Simulation summary

r²SCAN run on monoclinic Sr₁₂Lu₂₃SbO₄₈ [Cm] finished: formation energy from the elements = -3.5 eV per atom
r²SCAN run on orthorhombic Ca₃Pt₂Zn [Pnma], neutral vacant Pt site finished: vacancy-induced Δμ_tot = 0.00 Bohr magnetons
r²SCAN run on NaScSi2O6 [C2/c], (11-1) surface finished: specific surface energy = 1.0 J m-2
r2SCAN0 run on rhombohedral Mg₈Sc₁₅InO₃₂ [R3̄m] finished: theoretical density = 3.74 g/cm3, energy above the lowest-energy combination of other phases = 53 meV per atom
r²SCAN run on Cs2Li2TiO4 [P-1] finished: rigidity modulus = 19 GPa, elastic modulus = 49 GPa
r2SCAN+rVV10 run on rhombohedral CaSb₂Te₄ [R3̄m] finished: vacuum potential step across an isolated monolayer = 0.00 eV
r2SCAN+rVV10 run on tetragonal Hf₂Zr₂O [P4/mmm] finished: V/N = 18 A^3/atom
r²SCAN run on orthorhombic TcFe₃Ga₂ [Cmmm] finished: V/N = 13 A^3/atom
r²SCAN run on monoclinic YSc₂SbTe₃(001) slab [P2₁/m] finished: r2SCAN molecular adsorption energy of H₂O = -0.92 eV
RPBE run on Zr3GeN2 [P63/mmc], (10-10) surface finished: DFT (RPBE) adsorption energy for N* = -0.73 eV
r²SCAN run on tetragonal SrCo₂Ge₂ [I4/mmm] finished: formation energy from the elements = -0.4 eV per atom
r²SCAN run on monoclinic Ca₂ZrSi₄O₁₂ [P2₁/m] finished: net magnetic moment μ = 0.0 Bohr magnetons per atom
r²SCAN run on xifengite (Fe₅Si₃), (0001) surface finished: specific surface energy = 1.8 J m-2
G0W0 from r2SCAN run on monoclinic Na₂Mo₃Te₃O₁₆ [C2] finished: calculated difference between the direct and fundamental G0W0 band gaps without excitonic effects = 0.14 eV
r²SCAN run on Ba4ZnO [C2/m] finished: net magnetic moment μ = 0.0 Bohr magnetons per atom
HSE06 with spin-orbit coupling where it matters, over all directions run on Er₂Hf₂O₇ pyrochlore (remark: without spin-orbit coupling) finished: CBM effective mass = 0.61 m_e
r²SCAN run on monoclinic Sr₂TmTaO₆ [P2₁/c] finished: formation energy from the elements = -3.5 eV per atom
r²SCAN run on cubic TaRu₃ [Pm3̄m], dilute Ag impurity finished: silver heat of solution = 0.88 eV, E_sol(Ag) at the solubility limit = 0.88 eV, relaxation volume of the Ag solute = 2.5 Å3
r²SCAN run on tetragonal YB₄ [P4/mbm], O interstitial defect finished: binding energy Eb of one inserted O atom = 1.94 eV, relaxation volume Ω_rel of an interstitial oxygen atom = 8.0 Å3, change in total cell magnetisation on addition of one oxygen atom = 0.00 Bohr magnetons
G0W0 with spin-orbit coupling run on monoclinic AuGeI₅ [C2/c] finished: calculated Eg = 2.6 eV
r²SCAN run on tetragonal Pd₁₄AgSb [P4/mmm], species: O2 finished: negative of the reaction energy for O₂ uptake = 2.57 eV per molecule, first-step O₂ uptake by mass = 1.9 %
GGA-PBEsol run on orthorhombic LaSi [Cmcm] finished: rigidity modulus = 46 GPa, elastic modulus = 113 GPa
G0W0 from r2SCAN (with r2SCAN's spin-orbit coupling added) run on 1:2 ordered perovskite Ba₃MgNb₂O₉ finished: calculated minimum direct band gap (G0W0+SOC) = 4.87 eV, calculated difference between the direct and fundamental band gaps (G0W0+SOC) = 0.20 eV
G0W0 from r2SCAN run on inverse perovskite Sr₃SbN, start: r²SCAN finished: minimum direct gap from r²SCAN-based G₀W₀ = 1.19 eV, G₀W₀/r²SCAN gap difference Eg(direct) − Eg(fundamental) = 0.00 eV; vs expt.: band gap 1.15 eV (powder, diffuse reflectance)